Computed values

According to PBE, BaCuF$_4$ (No. 36) has a lattice parameter along the a axis of 4.295 Å, a b-axis length of 14.65 Å, a lattice parameter c of 5.806 Å, a theoretical density of 5.033 g/cm³ and a ⟨d$_{NN}$⟩ of 2.122 Å. As measured, it has a = 4.476, b = 13.972, c = 5.551 Å (on the paper's own axes).
At the PBE level, InN$_4$ScY$_2$ (No. 166) (biaxial ε$_∥$ = +1%, (10-10) plane) shows a lattice parameter along the a axis of 3.383 Å, a lattice parameter c of 32.87 Å, a theoretical density of 5.973 g/cm³, a ⟨d$_{NN}$⟩ of 2.354 Å, a shortest N–neighbor distance in the first coordination shell of 2.327 Å and a maximum distance from N to its first-shell neighbors of 2.440 Å.
At the PBEsol level, ordered Sc$_{0.75}$In$_{0.25}$N (No. 47) shows a lattice parameter along the a axis of 3.200 Å, a b-axis length of 4.522 Å, a lattice parameter c of 6.364 Å, a theoretical density of 5.513 g/cm³ and a ⟨d$_{NN}$⟩ of 2.235 Å.
According to PBEsol, C$_{12}$CdLi (No. 191) has a lattice parameter along the a axis of 4.284 Å, a lattice parameter c of 10.65 Å, a theoretical density of 2.584 g/cm³ and a ⟨d$_{NN}$⟩ of 1.659 Å.
According to r2SCAN, AlLi$_2$Rh (No. 216) has a lattice parameter along the a axis of 5.956 Å, a theoretical density of 4.521 g/cm³, a ⟨d$_{NN}$⟩ of 2.579 Å, a shortest Li–neighbor distance in the first coordination shell of 2.579 Å and a maximum distance from Li to its first-shell neighbors of 2.579 Å. Experiment gives AlLi2Rh (F-43m) a = 6.011 Å (diffraction).
According to PBE+D3(BJ), W4SeS7 (R3m) (-1% biaxial strain in the (0001) plane) has a lattice parameter along the a axis of 6.280 Å, a lattice parameter c of 18.39 Å, a theoretical density of 8.239 g/cm³, a ⟨d$_{NN}$⟩ of 2.412 Å, a shortest W–neighbor distance in the first coordination shell of 2.401 Å and a maximum distance from W to its first-shell neighbors of 2.525 Å.
According to PBEsol, F$_4$FeKNa (No. 107) (at a pressure of 6 GPa) has a lattice parameter along the a axis of 3.987 Å, a lattice parameter c of 11.77 Å, a theoretical density of 3.443 g/cm³, a ⟨d$_{NN}$⟩ of 2.063 Å, a shortest Na–neighbor distance in the first coordination shell of 2.234 Å and a maximum distance from Na to its first-shell neighbors of 2.833 Å.
At the PBE level, Al$_2$GaN$_3$ (No. 8) (ordered, space group Cm, 39% unlike pairs) shows a lattice parameter along the a axis of 11.57 Å, a b-axis length of 3.158 Å, a lattice parameter c of 7.477 Å, a theoretical density of 4.168 g/cm³, a ⟨d$_{NN}$⟩ of 1.911 Å and a ∠(a, c) of the conventional cell of 104.8 degrees.